Simulation summary

We ran r2SCAN on monoclinic ScInSi2O7 (C2) and found that its heat of formation is -3.0 eV/atom.
When monoclinic Cs2O6IBr (Cm) (-3% biaxial strain in the (001) plane, other dimensions held) is calculated with PBEsol (remark: without LO-TO splitting), the highest phonon wavenumber at q = 0 (without LO–TO splitting) is 784 cm^-1.
We ran PBEsol on C15 ScAl2 (+3% biaxial strain in the (001) plane) (remark: without LO-TO splitting) and found that its highest phonon wavenumber at q = 0 (without LO–TO splitting) is 440 cm^-1.
When CsCl-type TiFe (at 8 GPa) is calculated with WC, the average vF is 4.370 10⁵ m/s, the direction-averaged ωp is 3.842 eV and the ⟨ρλ⟩ (orientational average) is 19.02 10⁻¹⁶ Ω m².
We ran SCAN on rhombohedral NiO (R-3m) and found that its maximum atom-resolved spin moment is 1.570 Bohr magnetons. Experiment gives it an ordered moment of 1.8 μB (NaCl type, rhombohedrally distorted, for Ni).
When NaAgS (I4/mmm) is calculated with LAK, the heat of formation is -0.8 eV/atom.
When rhombohedral Cs4SnGeBr12 (R-3m) is calculated with PBEsol (remark: doubtful), the direction-averaged hole mass mh (harmonic mean) is 1.240 m_e.
We ran HSE06@PBE on trigonal Al4TeSe2S (P3m1) (-0.8% uniaxial strain along [1-100]) and found that its theoretical Eg is 1.0 eV.
We ran rev-vdW-DF2 on half-Heusler ScPdSb (F-43m) and found that its theoretical Eg is 0.3 eV. In the lab, it shows a band gap of 0.23 eV.
When cubic CuGaC (F-43m) is calculated with BLYP, the heat of formation is 0.8 eV/atom.
When hexagonal VMoN2 (P-6m2) (+1% biaxial strain in the (0001) plane) is calculated with MACE-MPA-0 (machine-learned potential) (remark: without LO-TO splitting), the highest phonon wavenumber at q = 0 (without LO–TO splitting) is 556 cm^-1.
We ran LDA on GaS (P-6m2) (-1.5% biaxial strain in the (0001) plane) and found that its energy difference ΔE with respect to the unstrained lattice is 4.820 meV atom⁻¹ and its average of the two in-plane principal stresses (tension taken as positive) is -2.345 GPa.